Computed values

Hg$_{2}$CdP$_{2}$ (I2$_{1}$2$_{1}$2$_{1}$, No. 24) was studied in a learned potential, harmonic, on a structure that the potential relaxed and DFT didn't, where its frequency of the softest zone-centre optic mode with a machine-learning interatomic potential (negative when imaginary) equals -35 cm⁻¹, its highest zone-centre mode wavenumber from an ML force field neglecting LO/TO splitting equals 325 cm⁻¹, its lowest phonon frequency at cell-doubling wavevectors from a machine-learning potential (negative if imaginary) equals -33 cm⁻¹, its MLIP minimum phonon frequency ω$_{min}$ (negative if imaginary, otherwise 0) equals -35 cm⁻¹ and its highest phonon wavenumber calculated with a machine-learning force field equals 344 cm⁻¹.

SrCuI$_{3}$ (I$\bar{4}$m2, No. 119) (element: Sr) was studied in a learned potential, harmonic, on a structure that the potential relaxed and DFT didn't, where its frequency of the softest zone-centre optic mode with a machine-learning interatomic potential (negative when imaginary) equals 13 cm⁻¹, its highest zone-centre mode wavenumber from an ML force field neglecting LO/TO splitting equals 152 cm⁻¹, its lowest phonon frequency at cell-doubling wavevectors from a machine-learning potential (negative if imaginary) equals 6 cm⁻¹, its MLIP minimum phonon frequency ω$_{min}$ (negative if imaginary, otherwise 0) equals 0 cm⁻¹, its highest phonon wavenumber calculated with a machine-learning force field equals 184 cm⁻¹ and its ⟨ω$_{ph}$⟩ (ML potential) equals 81 cm⁻¹.

Cs2CaPbF6 (Fm-3m) was studied in a learned potential, harmonic, on a structure that the potential relaxed and DFT didn't, where its frequency of the softest zone-centre optic mode with a machine-learning interatomic potential (negative when imaginary) equals -34 cm⁻¹, its highest zone-centre mode wavenumber from an ML force field neglecting LO/TO splitting equals 458 cm⁻¹, its lowest phonon frequency at cell-doubling wavevectors from a machine-learning potential (negative if imaginary) equals -19 cm⁻¹, its MLIP minimum phonon frequency ω$_{min}$ (negative if imaginary, otherwise 0) equals -34 cm⁻¹ and its highest phonon wavenumber calculated with a machine-learning force field equals 467 cm⁻¹.

Within PET-MAD, harmonic (on a structure that the potential relaxed and DFT didn't), NaMgIn$_{2}$ (P4/nmm, No. 129) is found to have a frequency of the softest zone-centre optic mode with a machine-learning interatomic potential (negative when imaginary) of 29 cm⁻¹, a highest zone-centre mode wavenumber from an ML force field neglecting LO/TO splitting of 223 cm⁻¹, a lowest phonon frequency at cell-doubling wavevectors from a machine-learning potential (negative if imaginary) of 16 cm⁻¹, a MLIP minimum phonon frequency ω$_{min}$ (negative if imaginary, otherwise 0) of 0 cm⁻¹, a highest phonon wavenumber calculated with a machine-learning force field of 233 cm⁻¹ and a ⟨ω$_{ph}$⟩ (ML potential) of 115 cm⁻¹.

Within a learned potential, harmonic, on a structure that the potential relaxed and DFT didn't, Li$_{2}$LuGa (Fm$\bar{3}$m, No. 225) (element: Lu) is found to have a frequency of the softest zone-centre optic mode with a machine-learning interatomic potential (negative when imaginary) of 112 cm⁻¹, a highest zone-centre mode wavenumber from an ML force field neglecting LO/TO splitting of 387 cm⁻¹, a lowest phonon frequency at cell-doubling wavevectors from a machine-learning potential (negative if imaginary) of 35 cm⁻¹, a MLIP minimum phonon frequency ω$_{min}$ (negative if imaginary, otherwise 0) of 0 cm⁻¹, a highest phonon wavenumber calculated with a machine-learning force field of 404 cm⁻¹ and a ⟨ω$_{ph}$⟩ (ML potential) of 239 cm⁻¹.

Within a learned potential, harmonic, on a structure that the potential relaxed and DFT didn't, NH$_{4}$OF$_{5}$ (C2, No. 5) is found to have a frequency of the softest zone-centre optic mode with a machine-learning interatomic potential (negative when imaginary) of 64 cm⁻¹, a highest zone-centre mode wavenumber from an ML force field neglecting LO/TO splitting of 3521 cm⁻¹, a lowest phonon frequency at cell-doubling wavevectors from a machine-learning potential (negative if imaginary) of 26 cm⁻¹, a MLIP minimum phonon frequency ω$_{min}$ (negative if imaginary, otherwise 0) of 0 cm⁻¹, a highest phonon wavenumber calculated with a machine-learning force field of 3547 cm⁻¹ and a ⟨ω$_{ph}$⟩ (ML potential) of 792 cm⁻¹.

CuS (P-3m1) was studied in a learned potential, harmonic, on a structure that the potential relaxed and DFT didn't, where its frequency of the softest zone-centre optic mode with a machine-learning interatomic potential (negative when imaginary) equals -28 cm⁻¹, its highest zone-centre mode wavenumber from an ML force field neglecting LO/TO splitting equals 492 cm⁻¹, its lowest phonon frequency at cell-doubling wavevectors from a machine-learning potential (negative if imaginary) equals -24 cm⁻¹, its MLIP minimum phonon frequency ω$_{min}$ (negative if imaginary, otherwise 0) equals -28 cm⁻¹ and its highest phonon wavenumber calculated with a machine-learning force field equals 492 cm⁻¹. When CuS (P63/mmc) is measured, the highest zone-centre phonon is 475 cm⁻¹ (film, Raman spectroscopy).

Within PET-MAD, harmonic, on a structure that the potential relaxed and DFT didn't, CaTi2N3 (P-3m1) is found to have a frequency of the softest zone-centre optic mode with a machine-learning interatomic potential (negative when imaginary) of 164 cm⁻¹, a highest zone-centre mode wavenumber from an ML force field neglecting LO/TO splitting of 660 cm⁻¹, a lowest phonon frequency at cell-doubling wavevectors from a machine-learning potential (negative if imaginary) of 106 cm⁻¹, a MLIP minimum phonon frequency ω$_{min}$ (negative if imaginary, otherwise 0) of 0 cm⁻¹, a highest phonon wavenumber calculated with a machine-learning force field of 664 cm⁻¹ and a ⟨ω$_{ph}$⟩ (ML potential) of 372 cm⁻¹.

Cu$_{3}$Be$_{2}$H (I4/mmm, No. 139) was studied in a learned potential, harmonic, on a structure that the potential relaxed and DFT didn't, where its frequency of the softest zone-centre optic mode with a machine-learning interatomic potential (negative when imaginary) equals -4 cm⁻¹, its highest zone-centre mode wavenumber from an ML force field neglecting LO/TO splitting equals 1394 cm⁻¹, its lowest phonon frequency at cell-doubling wavevectors from a machine-learning potential (negative if imaginary) equals -27 cm⁻¹, its MLIP minimum phonon frequency ω$_{min}$ (negative if imaginary, otherwise 0) equals -27 cm⁻¹ and its highest phonon wavenumber calculated with a machine-learning force field equals 1399 cm⁻¹.

BaPtH3 (I4/mcm) was studied in a learned potential, harmonic, on a structure that the potential relaxed and DFT didn't, where its frequency of the softest zone-centre optic mode with a machine-learning interatomic potential (negative when imaginary) equals -859 cm⁻¹, its highest zone-centre mode wavenumber from an ML force field neglecting LO/TO splitting equals 1746 cm⁻¹, its lowest phonon frequency at cell-doubling wavevectors from a machine-learning potential (negative if imaginary) equals -808 cm⁻¹, its MLIP minimum phonon frequency ω$_{min}$ (negative if imaginary, otherwise 0) equals -859 cm⁻¹ and its highest phonon wavenumber calculated with a machine-learning force field equals 1759 cm⁻¹.

V$_{2}$Mo$_{2}$O$_{11}$ (C2, No. 5) was studied in a learned potential, harmonic, on a structure that the potential relaxed and DFT didn't, where its frequency of the softest zone-centre optic mode with a machine-learning interatomic potential (negative when imaginary) equals 69 cm⁻¹, its highest zone-centre mode wavenumber from an ML force field neglecting LO/TO splitting equals 994 cm⁻¹, its lowest phonon frequency at cell-doubling wavevectors from a machine-learning potential (negative if imaginary) equals -76 cm⁻¹, its MLIP minimum phonon frequency ω$_{min}$ (negative if imaginary, otherwise 0) equals -76 cm⁻¹ and its highest phonon wavenumber calculated with a machine-learning force field equals 1060 cm⁻¹.

Within a learned potential, harmonic, on a structure that the potential relaxed and DFT didn't, NiGa (P6/mmm, No. 191) is found to have a frequency of the softest zone-centre optic mode with a machine-learning interatomic potential (negative when imaginary) of 102 cm⁻¹, a highest zone-centre mode wavenumber from an ML force field neglecting LO/TO splitting of 333 cm⁻¹, a lowest phonon frequency at cell-doubling wavevectors from a machine-learning potential (negative if imaginary) of 72 cm⁻¹, a MLIP minimum phonon frequency ω$_{min}$ (negative if imaginary, otherwise 0) of 0 cm⁻¹, a highest phonon wavenumber calculated with a machine-learning force field of 357 cm⁻¹ and a ⟨ω$_{ph}$⟩ (ML potential) of 185 cm⁻¹.

Within a learned potential, harmonic, on a structure that the potential relaxed and DFT didn't, ZrIrSn (Pnma) (element: Sn) is found to have a frequency of the softest zone-centre optic mode with a machine-learning interatomic potential (negative when imaginary) of 53 cm⁻¹, a highest zone-centre mode wavenumber from an ML force field neglecting LO/TO splitting of 216 cm⁻¹, a lowest phonon frequency at cell-doubling wavevectors from a machine-learning potential (negative if imaginary) of 27 cm⁻¹, a MLIP minimum phonon frequency ω$_{min}$ (negative if imaginary, otherwise 0) of 0 cm⁻¹, a highest phonon wavenumber calculated with a machine-learning force field of 223 cm⁻¹ and a ⟨ω$_{ph}$⟩ (ML potential) of 138 cm⁻¹.

La$_{2}$Ge$_{2}$Br (I4$_{1}$/amd, No. 141) was studied in PET-MAD, harmonic (on a structure that the potential relaxed and DFT didn't), where its frequency of the softest zone-centre optic mode with a machine-learning interatomic potential (negative when imaginary) equals 23 cm⁻¹, its highest zone-centre mode wavenumber from an ML force field neglecting LO/TO splitting equals 172 cm⁻¹, its lowest phonon frequency at cell-doubling wavevectors from a machine-learning potential (negative if imaginary) equals 15 cm⁻¹, its MLIP minimum phonon frequency ω$_{min}$ (negative if imaginary, otherwise 0) equals 0 cm⁻¹, its highest phonon wavenumber calculated with a machine-learning force field equals 187 cm⁻¹ and its ⟨ω$_{ph}$⟩ (ML potential) equals 112 cm⁻¹.

Nb$_{2}$GeB$_{2}$ (P$\bar{6}$m2, No. 187) (element: Ge) was studied in a learned potential, harmonic, on a structure that the potential relaxed and DFT didn't, where its frequency of the softest zone-centre optic mode with a machine-learning interatomic potential (negative when imaginary) equals 164 cm⁻¹, its highest zone-centre mode wavenumber from an ML force field neglecting LO/TO splitting equals 741 cm⁻¹, its lowest phonon frequency at cell-doubling wavevectors from a machine-learning potential (negative if imaginary) equals 105 cm⁻¹, its MLIP minimum phonon frequency ω$_{min}$ (negative if imaginary, otherwise 0) equals 0 cm⁻¹, its highest phonon wavenumber calculated with a machine-learning force field equals 758 cm⁻¹ and its ⟨ω$_{ph}$⟩ (ML potential) equals 366 cm⁻¹.

Within PET-MAD, harmonic (on a structure that the potential relaxed and DFT didn't), LaNi$_{5}$H$_{4}$ (P3m1, No. 156) (element: H) is found to have a frequency of the softest zone-centre optic mode with a machine-learning interatomic potential (negative when imaginary) of 60 cm⁻¹, a highest zone-centre mode wavenumber from an ML force field neglecting LO/TO splitting of 1486 cm⁻¹, a lowest phonon frequency at cell-doubling wavevectors from a machine-learning potential (negative if imaginary) of 16 cm⁻¹, a MLIP minimum phonon frequency ω$_{min}$ (negative if imaginary, otherwise 0) of 0 cm⁻¹, a highest phonon wavenumber calculated with a machine-learning force field of 1488 cm⁻¹ and a ⟨ω$_{ph}$⟩ (ML potential) of 553 cm⁻¹.

Within PET-MAD, harmonic, on a structure that the potential relaxed and DFT didn't, HfHgBi (P4/nmm, No. 129) is found to have a frequency of the softest zone-centre optic mode with a machine-learning interatomic potential (negative when imaginary) of 43 cm⁻¹, a highest zone-centre mode wavenumber from an ML force field neglecting LO/TO splitting of 133 cm⁻¹, a lowest phonon frequency at cell-doubling wavevectors from a machine-learning potential (negative if imaginary) of 20 cm⁻¹, a MLIP minimum phonon frequency ω$_{min}$ (negative if imaginary, otherwise 0) of 0 cm⁻¹, a highest phonon wavenumber calculated with a machine-learning force field of 136 cm⁻¹ and a ⟨ω$_{ph}$⟩ (ML potential) of 80 cm⁻¹.

TiNb8Ga (R3m) was studied in a learned potential, harmonic, on a structure that the potential relaxed and DFT didn't, where its frequency of the softest zone-centre optic mode with a machine-learning interatomic potential (negative when imaginary) equals 74 cm⁻¹, its highest zone-centre mode wavenumber from an ML force field neglecting LO/TO splitting equals 231 cm⁻¹, its lowest phonon frequency at cell-doubling wavevectors from a machine-learning potential (negative if imaginary) equals 37 cm⁻¹, its MLIP minimum phonon frequency ω$_{min}$ (negative if imaginary, otherwise 0) equals 0 cm⁻¹, its highest phonon wavenumber calculated with a machine-learning force field equals 233 cm⁻¹ and its ⟨ω$_{ph}$⟩ (ML potential) equals 158 cm⁻¹.

Within a learned potential, harmonic, on a structure that the potential relaxed and DFT didn't, Zr$_{2}$As$_{3}$Se (P4mm, No. 99) is found to have a frequency of the softest zone-centre optic mode with a machine-learning interatomic potential (negative when imaginary) of 100 cm⁻¹, a highest zone-centre mode wavenumber from an ML force field neglecting LO/TO splitting of 249 cm⁻¹, a lowest phonon frequency at cell-doubling wavevectors from a machine-learning potential (negative if imaginary) of 57 cm⁻¹, a MLIP minimum phonon frequency ω$_{min}$ (negative if imaginary, otherwise 0) of 0 cm⁻¹, a highest phonon wavenumber calculated with a machine-learning force field of 252 cm⁻¹ and a ⟨ω$_{ph}$⟩ (ML potential) of 169 cm⁻¹.

LaP$_{3}$O$_{9}$ (P2$_{1}$/c, No. 14) was studied in a learned potential, harmonic, on a structure that the potential relaxed and DFT didn't, where its frequency of the softest zone-centre optic mode with a machine-learning interatomic potential (negative when imaginary) equals 30 cm⁻¹, its highest zone-centre mode wavenumber from an ML force field neglecting LO/TO splitting equals 1371 cm⁻¹, its lowest phonon frequency at cell-doubling wavevectors from a machine-learning potential (negative if imaginary) equals 12 cm⁻¹, its MLIP minimum phonon frequency ω$_{min}$ (negative if imaginary, otherwise 0) equals 0 cm⁻¹, its highest phonon wavenumber calculated with a machine-learning force field equals 1372 cm⁻¹ and its ⟨ω$_{ph}$⟩ (ML potential) equals 529 cm⁻¹.

Within a learned potential, harmonic, on a structure that the potential relaxed and DFT didn't, ordered Na$_{0.5}$Li$_{1.5}$SO$_{4}$ (P$\bar{3}$, No. 147) is found to have a frequency of the softest zone-centre optic mode with a machine-learning interatomic potential (negative when imaginary) of 67 cm⁻¹, a highest zone-centre mode wavenumber from an ML force field neglecting LO/TO splitting of 1232 cm⁻¹, a lowest phonon frequency at cell-doubling wavevectors from a machine-learning potential (negative if imaginary) of 37 cm⁻¹, a MLIP minimum phonon frequency ω$_{min}$ (negative if imaginary, otherwise 0) of 0 cm⁻¹, a highest phonon wavenumber calculated with a machine-learning force field of 1304 cm⁻¹ and a ⟨ω$_{ph}$⟩ (ML potential) of 484 cm⁻¹.

WO$_{3}$ (P6mm, No. 183) was studied in a learned potential, harmonic, on a structure that the potential relaxed and DFT didn't, where its frequency of the softest zone-centre optic mode with a machine-learning interatomic potential (negative when imaginary) equals -138 cm⁻¹, its lowest phonon frequency at cell-doubling wavevectors from a machine-learning potential (negative if imaginary) equals -107 cm⁻¹, its MLIP minimum phonon frequency ω$_{min}$ (negative if imaginary, otherwise 0) equals -138 cm⁻¹ and its highest phonon wavenumber calculated with a machine-learning force field equals 1063 cm⁻¹.

Within a learned potential, harmonic, on a structure that the potential relaxed and DFT didn't, K$_{2}$CaSnS$_{4}$ (I$\bar{4}$2m, No. 121) is found to have a frequency of the softest zone-centre optic mode with a machine-learning interatomic potential (negative when imaginary) of 85 cm⁻¹, a highest zone-centre mode wavenumber from an ML force field neglecting LO/TO splitting of 356 cm⁻¹, a lowest phonon frequency at cell-doubling wavevectors from a machine-learning potential (negative if imaginary) of -57 cm⁻¹, a MLIP minimum phonon frequency ω$_{min}$ (negative if imaginary, otherwise 0) of -57 cm⁻¹ and a highest phonon wavenumber calculated with a machine-learning force field of 376 cm⁻¹.

SrInSn$_{3}$ (I4mm, No. 107) was studied in a learned potential, harmonic, on a structure that the potential relaxed and DFT didn't, where its frequency of the softest zone-centre optic mode with a machine-learning interatomic potential (negative when imaginary) equals 35 cm⁻¹, its highest zone-centre mode wavenumber from an ML force field neglecting LO/TO splitting equals 132 cm⁻¹, its lowest phonon frequency at cell-doubling wavevectors from a machine-learning potential (negative if imaginary) equals -29 cm⁻¹, its MLIP minimum phonon frequency ω$_{min}$ (negative if imaginary, otherwise 0) equals -31 cm⁻¹ and its highest phonon wavenumber calculated with a machine-learning force field equals 145 cm⁻¹.